Calculated properties

Task: estimate the PBE+D3(BJ) result for Al2 Ge3 Li2 O12 Si1 (P1, No. 1) (-0.8% uniaxial strain along [100]).
Answer: calculated lowest direct band-gap energy E_dir 3.796 eV

Q: What does HSE06@PBE give for Ga2 In6 S3 Se5 (Pm, No. 6) (-1.6% biaxial strain in the (001) plane)?
A: The calculated lowest direct band-gap energy E_dir is 1.567 eV.

Task: estimate the PBE+D3(BJ) result for Mo2 S7 Se1 W2 (Pm, No. 6) (-2% uniaxial strain along [010]).
Answer: calculated lowest direct band-gap energy E_dir 1.289 eV

Task: estimate the PBEsol0 result for cubic HfO₂ (Fm-3m, No. 225).
Answer: calculated lowest direct band-gap energy E_dir 6.128 eV
Measurements on HfO2 (monoclinic, P21/c) find a smallest direct gap of 5.61 eV (powder, 300 K, diffuse reflectance).

Q: What does WC give for Ga1 N1?
A: The calculated lowest direct band-gap energy E_dir is 1.857 eV.
Measurements on Ga1 N1 (P63mc) find a band gap of 3.4 eV (bulk).

Task: estimate the HSE06@PBE result for S2 Se1 Sn4 Te1 (Pm, No. 6) (+2.4% biaxial strain in the (001) plane) (remark: doubtful: the step to a band edge, which was taken from another method's bands, may not hold here).
Answer: calculated lowest direct band-gap energy E_dir 1.257 eV

Task: estimate the HSE06@PBE result for InGaN2 (P3m1).
Answer: calculated lowest direct band-gap energy E_dir 1.265 eV
Measurements on In0.5Ga0.5N (alloy, wurtzite, P63mc) find a band gap of 1.75 eV (film, 295 K, optical absorption).

Task: estimate the PBE+D3(BJ) result for B5 Ga1 N4 P2 (Amm2, No. 38) (at 3 GPa).
Answer: calculated lowest direct band-gap energy E_dir 0.686 eV